Simulation summary

We ran DFT (PBEsol) on Au4InBi (space group R3) (remark: doubtful) and found that its distance from In to its farthest first-shell neighbor is 3.547 Å.

We ran r²SCAN+rVV10 on BiFeO2S (space group P4mm) and found that its maximum local spin moment is 3.685 μB.

When PbAl2HfO6 (space group R32) is calculated with MACE-MPA-0 (machine-learned potential), the mean atomic volume is 10.9 Å³ per atom.

We ran DFT (PBE) on CuAg2TeS3I (space group Cm) (remark: without LO-TO splitting) and found that its highest Γ-point phonon frequency is 314 1/cm.

When YV3ZnO8 (space group Cc) is calculated with r2SCAN meta-GGA, the net spin moment is 0.31 μB per atom.

When face-centered cubic Pd is calculated with DFT (PBE), the bulk modulus is 168 GPa. In the lab, it shows a bulk modulus of 189 GPa (fcc).

We ran HSE06@PBE on ordered Mg0.5Cd0.5Se (space group P3m1) and found that its computed energy gap is 2.10 eV.

We ran PBE+U on Ag10CoPb3O12 (space group C2) and found that its maximum local spin moment is 3.020 μB.

We ran revPBE on γ-Si3N4 (remark: doubtful: it includes the strain energy of another functional's geometry) and found that its E_form is -0.69 eV atom⁻¹. As measured, it has a formation enthalpy of -776 kJ/mol (powder, oxide melt drop solution calorimetry).

We ran DFT (PBEsol) on C15 YRh2 (-0.75% (001) biaxial strain) and found that its ΔE vs. the undeformed cell is 1.349 meV per atom and its average in-plane stress (σxx + σyy)/2 (tensile > 0) is -1.704 GPa.

We ran PBE+D3(BJ) on PdNiTe4 (space group P2/m) (-1.5% (001) biaxial strain) and found that its distance from Pd to its farthest first-shell neighbor is 2.701 Å and its lattice strain perpendicular to the (001) planes is 1.305 %.

We ran WC on SnSiC2 (space group P-4m2) (+1.6% uniaxial strain along [100]) and found that its computed smallest valence-to-conduction band gap at the same k-point is 1.849 eV.

We ran DFT (PBE) on In4PO4Cl (space group C2/m) and found that its E_form is -1.02 eV atom⁻¹.

We ran PET-OMAD-S (machine-learned potential) on t-ZrO2 (+1.5% (110) biaxial strain, out-of-plane dimension fixed) and found that its ΔE vs. the undeformed cell is 6.545 meV per atom and its average in-plane stress (σxx + σyy)/2 (tensile > 0) is 6.007 GPa.

We ran DFT (PBEsol) on CrNi3 (space group R-3m) (-3.6% (0001) biaxial strain, out-of-plane dimension fixed) and found that its electronic density of states near the Fermi level (within about 0.2 eV) is 1.427 states/eV per atom, its mean magnitude of the group velocity on the Fermi surface is 2.585 10⁵ m/s, its spin polarization P close to the Fermi level is -22.04 % and its maximum local spin moment is 0.317 μB.

We ran DFT (PBE) on HfNbO4 (space group Pc) and found that its mean atomic volume is 11.1 Å³ per atom.

When MgZnNBr (space group R3m) (at 1 GPa) is calculated with r²SCAN+D3(BJ), the mean atomic volume is 14.6 Å³ per atom.

When GaBSb2 (space group P-4m2) is calculated with r2SCAN meta-GGA, the mean atomic volume is 23.2 Å³ per atom.

We ran DFT (PBEsol) on ordered Zr0.5Ti0.5N (space group P-6m2) (-0.75% (0001) biaxial strain) and found that its length of lattice vector a is 3.025 Å, its length of lattice vector c is 5.274 Å, its volumetric mass density is 6.638 g/cm3, its ⟨dNN⟩ is 2.168 Å, its shortest N nearest-neighbour distance is 2.146 Å and its distance from N to its farthest first-shell neighbor is 2.232 Å.

We ran DFT (PBE) on Pb2TiHfO6 (space group P4/mmm) and found that its bulk modulus is 167 GPa.

When AlI3O9 (space group P63) is calculated with DFT (PBEsol), the lowest optical-branch frequency at the BZ center (negative for an imaginary mode) is 75.21 1/cm, the relative permittivity εr (electronic contribution, averaged over directions) is 4.465, the long-wavelength refractive index n∞ averaged over polarisation directions is 2.113 and the linear birefringence (e-ray index minus o-ray index) is -0.077.

When M'-type YTaO4 is calculated with AM05, the mean atomic volume is 12.2 Å³ per atom. Measurements on it find a volume of 12.22 Å³/atom (diffraction).

When Zr3N2O3 (space group Cmcm) (+1.2% biaxial strain in the (001) plane) is calculated with DFT (PBE), the computed smallest valence-to-conduction band gap at the same k-point is 2.927 eV.

We ran HSE06@PBE on RbNaO (space group P4/nmm) (at 6 GPa) and found that its computed energy gap is 3.12 eV.

When Pt2Sb3 (space group P63/mmc) is calculated with revPBE (remark: doubtful), the electronic density of states near the Fermi level (within about 0.2 eV) is 0.594 states/eV per atom.

We ran SevenNet-0 (machine-learned potential) on gamma-Ni and found that its bulk modulus is 225 GPa. Measurements on it find a bulk modulus of 180 GPa (fcc, approximate value).

We ran DFT (PBEsol) on corundum V2O3 (space group R-3c) (+1.5% biaxial strain in the (0001) plane) and found that its net spin moment is 0.44 μB per atom.

We ran HSE06@PBE on Ba3HfSn2O9 (space group P4/mmm) (+1% [110] uniaxial strain) and found that its computed smallest valence-to-conduction band gap at the same k-point is 3.454 eV.

We ran r²SCAN+SOC on ordered PdSi0.25Ge0.75 (space group P21/m) and found that its electronic density of states near the Fermi level (within about 0.4 eV) is 0.268 states/eV per atom.

We ran r2SCAN meta-GGA on HfW2TiO8 (space group Pmmm) (-2.4% (010) biaxial strain) and found that its mean atomic volume is 11.0 Å³ per atom.

When In3PSb2 (space group P3m1) is calculated with DFT (PBEsol), the computed energy gap is 0.00 eV.

When Pb2BiNbO6 (space group Pmm2) is calculated with DFT (PBE), the me* is 0.58 m₀.